Calculated properties

[TASK] Ag2HgBr4 (I-42m), (101) surface, 5.4 Å film: calculated smallest direct gap = 2.882 eV
[HSE03] TlAsTe2 (R3m): calculated smallest direct gap = 0.888 eV
[r2SCAN+D3(BJ)] KLi2F3 (I4/mmm): calculated smallest direct gap = 8.480 eV
[HISS+SOC] CaPtH4 (Immm): calculated smallest direct gap = 2.680 eV
[HSE06] In3Al2P4Sb(11-20) surface (R3m), d_slab = 8.3 Å: calculated smallest direct gap = 1.987 eV
[TM] ThOHCl (R-3m): calculated smallest direct gap = 4.047 eV
[HSE06] cesium hexafluorobromate(V) (CsBrF6) (R-3m): calculated smallest direct gap = 5.162 eV
[GW (G0W0 from PBEsol)] Ba2MgF6(10-10) surface (P-3m1), d_slab = 5.0 Å (remark: doubtful): calculated smallest direct gap = 8.132 eV
[r²SCAN] CdHg2STe2(100) surface (Cmc2_1), d_slab = 13.3 Å: calculated smallest direct gap = 1.139 eV
[HSE03] BeHgZn2S4 (R3m): calculated smallest direct gap = 1.846 eV
[HSE06] BaZnO2 (Pna21), (100) surface, 12.6 Å film: calculated smallest direct gap = 2.957 eV
[HSE06] InGa2As2Sb(100) surface (I-4m2), d_slab = 10.5 Å: calculated smallest direct gap = 1.064 eV
[r2SCAN+D3(BJ)] MgCd4O5 (I4/m): calculated smallest direct gap = 1.721 eV
[sX-LDA] Fr2NaAlCl6 (Fm-3m), (110) surface, 7.3 Å film: calculated smallest direct gap = 4.694 eV
[PBEsol] Pb4Se3Te(100) surface (Imm2), d_slab = 9.3 Å: calculated smallest direct gap = 0.471 eV
[HSE06+D3(BJ)] Hf2SSe3 (P2_1/m), 2D form, 1 monolayer: calculated smallest direct gap = 1.476 eV, hole mass (harmonic mean over directions) = 0.205 m_e; vs experiment: bulk Hf2SSe3 (alloy, P-3m1): band gap 1.35 eV (300 K, optical absorption edge)
[HSE06@PBE] In3GaSe2S2 (Pm), sheet, 2 layers: calculated smallest direct gap = 1.952 eV
[HSE12s] indium orthophosphate (InPO4) (I-4): calculated smallest direct gap = 6.005 eV
[HSE06] CsRbHOCl(010) surface (Cm), d_slab = 10.8 Å: calculated smallest direct gap = 3.292 eV
[HSE06] Ca2ZrO4 (Pbam), (010) surface, 19.6 Å film: calculated smallest direct gap = 4.650 eV
[HSEsol+SOC] In4AlP4Sb (I-4m2), (100) surface, 4.2 Å film: calculated smallest direct gap = 1.525 eV
[HSE12] IrBiTe(001) surface (P2_13), d_slab = 13.0 Å: calculated smallest direct gap = 0.897 eV
[r2SCAN+D3(BJ)-ATM] KSrRhH6 (F-43m), (110) surface, 10.8 Å film: calculated smallest direct gap = 3.164 eV
[HSEsol] GaAlSe3 (C2/m): calculated smallest direct gap = 2.338 eV
[HSE06] K2CdSnS4(100) surface (I-4), d_slab = 14.5 Å: calculated smallest direct gap = 2.877 eV
[r²SCAN] In5PAs2Sb2(100) surface (I-4m2), d_slab = 6.6 Å: calculated smallest direct gap = 0.794 eV
[r2SCAN+D3(BJ)] Sn3S4Se2 (C2/m), sheet, 1 layer: calculated smallest direct gap = 1.356 eV
[HISS+SOC] LaHCl2 (R3m), 2D form, number of layers: 3: calculated smallest direct gap = 6.422 eV
[HSE06] LuSeO3F (P21/m), (010) surface, 6.9 Å film: calculated smallest direct gap = 5.952 eV
[HSE06@PBE] scheelite-type CaMoO4 (I41/a), (001) surface, 8.5 Å film: calculated smallest direct gap = 5.242 eV; vs experiment: bulk CaMoO4 (tetragonal scheelite, I41/a): band gap 4.5 eV (single crystal, optical absorption)
[HISS] RbScS2, thin (11-20)-oriented layer, slab thickness of about 10 Å: calculated smallest direct gap = 3.200 eV
[r²SCAN] Al2NP (Cm), (010) surface, 6.9 Å film: calculated smallest direct gap = 2.240 eV